Calculated properties

TaRuIrCu in Pmmm
functional: LAK
E_f: -0.35 eV atom⁻¹

MgBeZn2S4 in R3m
functional: r²SCAN
volume: 19.0 Å3/atom

CdHgC4N4S4 in I-4
functional: DSH
theoretical VBM–CBM gap: 5.18 eV
experiment: band gap = 3.27 eV

chromium mononitride (CrN) in P-6m2
functional: GGA-PBEsol
θD from elastic constants: 1003 K